Computed values

crystal	space group	system	method	remark	result	experiment
SrBi2O4	C2/m	Ba substituting for Sr, 1 in 4	HSE06+D3(BJ)	-	computed widest gap near the Fermi level 3.711 eV; computed gap between filled and empty levels 3.711 eV	-
B3 beryllium selenide	-	-	mBEEF	-	computed widest gap near the Fermi level 3.450 eV; computed gap between filled and empty levels 3.450 eV	band gap = 4.2 eV
monoclinic germanium disulphide (GeS2)	#7	Te substitutional on S (site 7 of 12), 1 in every 24 substituted	PBEsol	-	computed widest gap near the Fermi level 1.881 eV; computed gap between filled and empty levels 1.881 eV	undoped GeS2 (phase not stated): band gap = 3.4 eV
monoclinic GaIn3S4	#10	Te substitutional on S (site 1 of 4), 1 in every 16 substituted	PBEsol	doubtful: it relaxed to a cell whose proportions differ from the given one's by over 8%	computed widest gap near the Fermi level 0.794 eV; computed gap between filled and empty levels 0.794 eV	-
monoclinic CdAg2SiSe3Te	#8	-	PBE0+SOC	-	computed widest gap near the Fermi level 1.869 eV; computed gap between filled and empty levels 1.869 eV	-
tetragonal Sr3BaSb2O	#107	Cl substitutional on O, 1 in every 5 substituted	AM05	-	computed widest gap near the Fermi level 0.826 eV; computed gap between filled and empty levels 0.000 eV	-
O1-nickel(IV) oxide	#164	Cd substitutional on Ni, 16.7% Cd doping	GW (G₀W₀@r²SCAN)	-	computed widest gap near the Fermi level 0.760 eV; computed gap between filled and empty levels 0.760 eV	-
orthorhombic Lu2CaO4	#63	-	HSE06	-	computed widest gap near the Fermi level 4.756 eV; computed gap between filled and empty levels 4.756 eV	-
orthorhombic GaIn5P4Sb2	#21	neutral antisite Sb on the P sublattice, 24 atoms per supercell	HSE06	-	computed widest gap near the Fermi level 0.699 eV; computed gap between filled and empty levels 0.699 eV	-
tetragonal CrLi2NaO4	#121	-	TASK	-	computed widest gap near the Fermi level 2.738 eV; computed gap between filled and empty levels 0.000 eV	-
monoclinic Zn3HgS3Te	#8	neutral Hg monovacancy, 32 atoms per supercell	HSE06	doubtful	computed widest gap near the Fermi level 0.349 eV; net spin moment of the cell 0.000 μB; largest spin moment on one atom 0.078 μB	-
orthorhombic strontium hafnium oxide (SrHfO3)	#63	Re substitutional on Sr (8-fold site), 1 in every 8 substituted	PBEsol	-	computed widest gap near the Fermi level 1.962 eV; computed gap between filled and empty levels 0.645 eV	undoped SrHfO3 (cubic perovskite, Pm-3m): band gap = 6.1 eV
SnGe6Si	Cm	neutral Ge vacancy (site 6 of 6), 32-atom cell	HSE06	-	computed widest gap near the Fermi level 0.393 eV; computed gap between filled and empty levels 0.393 eV	-
orthorhombic LaMgNO	#29	-	PBEsol+D3(BJ)	-	computed widest gap near the Fermi level 1.514 eV; computed gap between filled and empty levels 1.514 eV	-
monoclinic Au2Ba4AsP	#10	Si substitutional on P, 1 in every 4 substituted	HSE06	-	computed widest gap near the Fermi level 0.481 eV; computed gap between filled and empty levels 0.481 eV; net spin moment of the cell 1 μB; largest spin moment on one atom 0.558 μB	-
A-type yttrium(III) oxide	-	W substitutional on Y, 1 in every 18 substituted	r²SCAN	-	computed widest gap near the Fermi level 2.225 eV; computed gap between filled and empty levels 1.966 eV	undoped Y2O3 (bixbyite, Ia-3): band gap = 5.5 eV
orthorhombic Zn2CdMgO4	#65	-	LDA	-	computed widest gap near the Fermi level 1.026 eV; computed gap between filled and empty levels 1.026 eV	-
alpha-quartz silicon(IV) oxide	#154	-	rev-vdW-DF2	-	computed widest gap near the Fermi level 5.714 eV; computed gap between filled and empty levels 5.714 eV	band gap = 9.0 eV (quartz, approximate)
InSiTe3	P-31m	Co substituting for In, 1 in 6	HSE06	-	computed widest gap near the Fermi level 0.996 eV; computed gap between filled and empty levels 0.996 eV	-
monoclinic Rb3BAs2	#15	-	DD-RSH-CAM+SOC	doubtful: differences from other cells or methods may come from unequal k-meshes, smearings or other settings	computed widest gap near the Fermi level 2.610 eV; computed gap between filled and empty levels 2.610 eV	-
triclinic Bi2Mg2Sr	#2	Ca substitutional on Sr, 1 in every 5 substituted	DD-r²SCANH	-	computed widest gap near the Fermi level 0.711 eV; computed gap between filled and empty levels 0.711 eV	-
orthorhombic CaSr3O4	#65	S substitutional on O (next to 2 Ca and 4 Sr), 1 in every 16 substituted	WC	-	computed widest gap near the Fermi level 3.008 eV; computed gap between filled and empty levels 3.008 eV	-
monoclinic hafnium trisulphide (HfS3)	#11	Ag substitutional on S (site 2 of 3), 1 in every 24 substituted	r²SCAN+rVV10	-	computed widest gap near the Fermi level 0.951 eV; computed gap between filled and empty levels 0.000 eV	undoped HfS3 (monoclinic P2_1/m, P21/m): band gap = 2.45 eV (single crystal, UV-VIS absorption)
rhombohedral In2YCsCl6	#146	-	PBEsol	-	computed widest gap near the Fermi level 3.272 eV; computed gap between filled and empty levels 3.272 eV	-